r2SCAN-L predicts that ordered Sn0.25Ge0.125Si0.625 in P3m1 has an atomic volume of 23.9 Å3/atom.
optB88-vdW predicts that MoNb2Zn in P4/mmm (-2.25% axial strain in the [110] direction) has an atomic volume of 16.4 Å3/atom.
TM gives Ag2HgSSiTe3 in Cm an atomic volume of 27.7 Å3/atom.
GAM gives Bi2O2Se (bismuth oxyselenide) in I4/mmm (+0.5% axial strain in the [100] direction) an atomic volume of 20.2 Å3/atom. Experimentally, unstrained Bi2O2Se (I4/mmm) has a volume of 18.49 Å³/atom (diffraction).
r2SCAN+rVV10 predicts that InMg3Ni2Rh2 in Fmmm (-3% (100) biaxial strain) has an atomic volume of 14.1 Å3/atom.
GGA-PBEsol gives AgCu4Y in F-43m an atomic volume of 14.5 Å3/atom.
r²SCAN predicts that sanmartinite (zinc tungstate) (+2% axial strain in the [010] direction) has an atomic volume of 11.1 Å3/atom. As measured, unstrained ZnWO4 (P2/c) has a volume of 11.03 Å³/atom (diffraction).
r²SCAN gives BaSn2O3 in C2/c an atomic volume of 20.9 Å3/atom.
MACE-MPA-0 (machine-learned potential) predicts that Si2TaV2 in P4/mbm has an atomic volume of 13.9 Å3/atom.
GGA-PBEsol gives Hg2SSe2Zn in Cm an atomic volume of 25.2 Å3/atom.
r²SCAN predicts that LiSb3O4Br2 in Amm2 has an atomic volume of 17.6 Å3/atom.
GGA-PBEsol gives NTi6 in Cmmm an atomic volume of 14.7 Å3/atom.
r²SCAN gives Sr3Al2O6 (tristrontium aluminate) in I4/mmm an atomic volume of 12.9 Å3/atom.
r2SCAN+rVV10 predicts that ordered Sn0.4Ge0.6 in Imm2 has an atomic volume of 27.3 Å3/atom.
HSE predicts that β-cristobalite silica in I-42d has an atomic volume of 15.5 Å3/atom. In the lab, SiO2 (P3221) shows a volume of 12.55 Å³/atom (diffraction).
r2SCAN+D3(BJ) gives K2PdSe2 in Immm an atomic volume of 26.3 Å3/atom.